DFT results

We ran DFT (PBE) on CsCl-type CoAl (at 20 GPa) (remark: without LO-TO splitting) and found that its top zone-centre optical mode is 384 cm^-1.
When Sc$_3$YAlN$_5$ (R3m, #160) is calculated with DFT (PBE) (remark: without LO-TO splitting), the top zone-centre optical mode is 653 cm^-1.
We ran DFT (PBE) on Au$_3$Zn (Pm$\bar{3}$m, #221) and found that its mean density of states in a window of roughly ±0.2 eV centred on E$_F$ is 0.325 states/eV per atom, its mean Fermi speed is 9.959 10⁵ m/s, its G$_H$ is 17.78 GPa, its Young's modulus (Voigt–Reuss–Hill average) is 51.01 GPa, its stiffness matrix element C11 is 144.5 GPa and its stiffness matrix element C12 is 122.4 GPa.
We ran HSE06 hybrid DFT on a 2D form of In$_2$TeSe (+2% uniaxial strain in its plane, at right angles to a shortest lattice vector) and found that its calculated bandgap energy is 1.83 eV.
We ran DFT (PBEsol) on reidite (ZrSiO$_4$) (I4$_1$/a, #88) and found that its calculated density is 5.181 g/cm³, its average nearest-neighbor distance is 1.740 Å, its length of lattice vector a is 4.739 Å, its lattice constant c is 10.46 Å and its average Si-site bond length (4 nearest neighbors) is 1.660 Å. In experiments on it, the density is 5.19 g/cm³ (scheelite type) and a = 4.738, c = 10.506 Å.
When CuAu-ordered GaAlN$_2$ (+3% uniaxial strain along [001]) is calculated with PET-MAD-S 1.6+D3(BJ) (machine-learned potential), the E$_{strained}$ − E$_{unstrained}$ is 6.237 meV atom⁻¹ and the applied uniaxial stress (σ > 0 for tension) is 6.261 GPa.
We ran DFT (PBE) on CoCuAl$_2$ (P4/mmm, #123) (at 4 GPa) and found that its volume change is -2.650 %.
We ran PBE+U on Li$_3$Fe$_4$NiO$_8$ (C2/m, #12) and found that its maximum atom-resolved spin moment is 4.270 Bohr magnetons.
We ran DFT-LDA on MgZnSe$_2$ (P6$_3$mc, #186) (+1.2% biaxial strain in the (0001) plane) and found that its V/N is 23.8 A^3/atom.
When orthorhombic Sr$_2$Si (+1.5% biaxial strain in the (010) plane) is calculated with DFT (PBE), the maximum first-shell bond length around silicon is 3.849 Å and the (010) out-of-plane strain is -1.047 %.
We ran r2SCAN+rVV10 on GaSe (P-6m2) and found that its calculated bandgap energy is 1.42 eV. Measurements on GaSe (P-6m2) find a band gap of 2.0 eV (300 K).
We ran SCAN on PbSi$_3$C$_2$Ge$_2$ (P3m1, #156) (remark: doubtful: it includes the strain energy of another functional's geometry) and found that its formation energy is 0.18 eV atom⁻¹.
When Li$_2$LuCl$_5$ (I4/m, #87) is calculated with SevenNet-l3i5 (machine-learned potential), the formation energy is -2.01 eV atom⁻¹.
When Sc$_2$AsPO$_8$ (I$\bar{4}$m2, #119) is calculated with SevenNet-0+D3(BJ) (machine-learned potential), the stiffness matrix element C44 is 69.08 GPa, the ν$_{VRH}$ is 0.311, the v$_L$ (polycrystal) is 7.812 km s⁻¹, the speed of sound (shear waves, polycrystal) is 4.095 km s⁻¹ and the Debye temperature from elastic constants is 610.1 K.
We ran MACE-MPA-0 (machine-learned potential) on Li$_2$CoTiO$_4$ (P1, #1) (Cm order) and found that its V/N is 9.2 A^3/atom.
When GaBC (P-6m2) (on the lattice of AlBC) is calculated with DFT (PBE), the mean density of states in a window of roughly ±0.2 eV centred on E$_F$ is 0.188 states/eV per atom and the mean Fermi speed is 10.09 10⁵ m/s.
We ran DFT (PBE) on Sn3GeO8 (Immm) and found that its formation energy is -1.60 eV atom⁻¹.
We ran SevenNet-l3i5 (machine-learned potential) on KTaO3 (Pm-3m) (-1% biaxial strain in the (001) plane) and found that its min. optical phonon freq. at Γ (imag. as negative) is -115.2 cm^-1.
We ran MACE-MPA-0 (machine-learned potential) on FeCoNi (Imm2, #44) (-2% uniaxial strain along [100]) and found that its V/N is 11.2 A^3/atom.
When HfSn$_3$O$_8$ (Pmmm, #47) (+4.5% biaxial strain in the (010) plane, other dimensions held) is calculated with DFT (PBEsol), the E$_{strained}$ − E$_{unstrained}$ is 73.14 meV atom⁻¹ and the average of the two in-plane principal stresses (tension taken as positive) is 19.33 GPa.
We ran PBE+D3(BJ) on Al$_3$GaP$_4$ (P$\bar{4}$3m, #215) and found that its V/N is 20.4 A^3/atom.
When WSe$_2$ (P6$_3$/mmc, #194) (on the lattice of WS2) is calculated with optB88-vdW, the calculated bandgap energy is 0.71 eV. When unstrained WSe2 (P63/mmc) is measured, the band gap is 1.22 eV (indirect).
When KMnH$_3$ (Pm$\bar{3}$m, #221) (on the lattice of RbMnH3) is calculated with DFT (PBEsol), the Debye temperature from elastic constants is 479.9 K.
When CoIn$_3$Cu$_2$ (P4mm, #99) (at 1.5 GPa) is calculated with DFT-LDA, the mean density of states in a window of roughly ±0.2 eV centred on E$_F$ is 0.656 states/eV per atom and the maximum atom-resolved spin moment is 0.043 Bohr magnetons.